Computed values

Compound & Space group & Case & Theory & Remark & Result & measured \\
\hline
CsLi₂BaBr₅ & P4/mmm & Gd-for-Ba substitution, 1 in 4 & r2SCANh & - & computed max. energy gap near EF 4.021 eV; net spin magnetisation per cell 8 Bohr magnetons; largest single-site spin moment (m_max) 7.200 Bohr magnetons & - \\
GaSe & - & sheet & HSE06 & - & computed max. energy gap near EF 2.740 eV; computed energy gap between occupied and unoccupied states 2.740 eV & - \\
Ga2NP & P1 & - & HSE06 & - & computed max. energy gap near EF 1.166 eV; computed energy gap between occupied and unoccupied states 1.166 eV & - \\
ordered Ga₀.₂₅Al₀.₇₅N & Cc & neutral Al-site vacancy (site 2 of 3), 32-atom cell & HSEsol & doubtful & computed max. energy gap near EF 1.393 eV & Ga0.25Al0.75N (alloy, wurtzite, P63mc): band gap 5.25 eV (film, 300 K, deep-UV photoluminescence) \\
NaGeP & P3m1 & - & HSE06 & - & computed max. energy gap near EF 1.228 eV; computed energy gap between occupied and unoccupied states 1.228 eV & - \\
Na₃GaF₆ & R3̄ & Ge-for-Ga substitution, 1 in 4 & DD-RSH-CAM & - & computed max. energy gap near EF 6.149 eV; computed energy gap between occupied and unoccupied states 5.745 eV; net spin magnetisation per cell 1 Bohr magnetons; largest single-site spin moment (m_max) 0.286 Bohr magnetons & - \\
orthorhombic SrHfO₃ & Pnma & vanadium-for-Sr substitution, 1 in 8 & GW (G0W0@HSE06) & - & computed max. energy gap near EF 3.755 eV; computed energy gap between occupied and unoccupied states 3.755 eV & SrHfO3 (Pnma): band gap 6.1 eV (film, spectroscopic ellipsometry) \\
K4ZnSb2 & R-3m & Ag substituting for Zn, 1 in 4 & r²SCAN & - & computed max. energy gap near EF 1.135 eV; computed energy gap between occupied and unoccupied states 0.000 eV & - \\
YSc2In3N6 & P4/mmm & - & LDA & - & computed max. energy gap near EF 0.236 eV; computed energy gap between occupied and unoccupied states 0.236 eV & - \\
ZnO & F4̄3m & P-for-O substitution, 1 in 16 & HSE06 & - & computed max. energy gap near EF 1.237 eV; computed energy gap between occupied and unoccupied states 0.000 eV; net spin magnetisation per cell 1 Bohr magnetons; largest single-site spin moment (m_max) 0.264 Bohr magnetons & undoped ZnO (zinc blende, F-43m): band gap 3.27 eV \\
Tl₂Cu₂ZrS₄ & P1̄ & Se-for-S substitution (3-fold site), 1 in 12 & BEEF-vdW & - & computed max. energy gap near EF 0.382 eV; computed energy gap between occupied and unoccupied states 0.382 eV & - \\
CdAlBiTe & R3m & P-for-Te substitution, 1 in 7 & HSE06 & - & computed max. energy gap near EF 0.557 eV; computed energy gap between occupied and unoccupied states 0.000 eV & - \\
RbSO₄F & P1̄ & N-for-O substitution (site 4 of 4), 1 in 16 & HSE06 & doubtful & computed max. energy gap near EF 3.994 eV & - \\
CaCo2P2 & P3221 & As substituting for P, 16.7% As & HSE06 & - & computed max. energy gap near EF 0.673 eV; computed energy gap between occupied and unoccupied states 0.673 eV & - \\
PbTi₃O₇ & P2₁/m & Sn-for-Pb substitution, 1 in 4 & PBEsol0 & - & computed max. energy gap near EF 3.339 eV; computed energy gap between occupied and unoccupied states 3.339 eV & - \\
chalcopyrite AgInS₂ & I4̄2d & Si-for-In substitution, 1 in 8 & HSE06 & - & computed max. energy gap near EF 1.512 eV; computed energy gap between occupied and unoccupied states 0.000 eV & undoped AgInS2 (chalcopyrite, I-42d): band gap 1.87 eV (direct) \\